Within PBE, Mg$_2$CaAs$_2$ [P-3m1] is found to have a volume of 23.7 Å³/atom. Experimentally, it has a volume of 23.26 Å³/atom (diffraction).

Within PBE, hcp Re [P63/mmc] (at 6 GPa) is found to have a volume of 14.7 Å³/atom. Experiment gives Re (P63/mmc) at ambient pressure a volume of 14.71 Å³/atom (diffraction).

HfWC [P3m1] was studied in LDA, where its volume equals 13.5 Å³/atom.

Ti$_3$HfH$_8$ [I4/mmm] was studied in PBEsol, where its volume equals 7.4 Å³/atom.

Within PET-OMat-S (machine-learned potential), Al$_4$Sb$_3$P [P-43m] is found to have a volume of 27.6 Å³/atom.

Within MEAM (force field), hcp magnesium [P6$_3$/mmc] (at 0.5 GPa) is found to have a volume of 22.9 Å³/atom. Experimentally, Mg (P63/mmc) at ambient pressure has a volume of 23.79 Å³/atom (diffraction).

Within PET-OMAD-S (machine-learned potential), PdBa [Cmcm] is found to have a volume of 29.1 Å³/atom.

Within r2SCAN, VTaN [P3m1] is found to have a volume of 12.0 Å³/atom.

Within r2SCAN, LiI [Fm-3m] is found to have a volume of 26.9 Å³/atom. In the lab, LiI (Fm-3m) shows a volume of 27.00 Å³/atom (diffraction).

Within SCAN, half-Heusler MgLiP is found to have a volume of 17.7 Å³/atom.

ZnLa [Pm-3m] was studied in PBE, where its volume equals 27.2 Å³/atom. Experimentally, it has a volume of 26.37 Å³/atom (diffraction).

Within PBE+D4, zinc-blende gallium arsenide [F-43m] (-3% biaxial strain in the (001) plane) is found to have a volume of 22.0 Å³/atom. As measured, unstrained GaAs (F-43m) has a volume of 22.59 Å³/atom (diffraction).

rock-salt strontium selenide [Fm-3m] was studied in r2SCAN+D3(BJ), where its volume equals 30.4 Å³/atom. Experimentally, it has a volume of 30.23 Å³/atom (diffraction).

Within PBE, PtCs$_2$C$_2$ [P-3m1] is found to have a volume of 30.1 Å³/atom. When it is measured, the volume is 28.71 Å³/atom (diffraction).

Within PBEsol, RuMoWTa [F-43m] is found to have a volume of 15.4 Å³/atom.

CuIr [P4/mmm] was studied in PET-OMAD-S (machine-learned potential), where its volume equals 12.9 Å³/atom.